Calculations on HgI2-type zinc dichloride with PBE+D3(BJ) yield a lattice constant a of 3.676 Å and a lattice constant c of 10.67 Å. Measurements on it find a = 3.7, c = 10.67 Å (X-ray diffraction).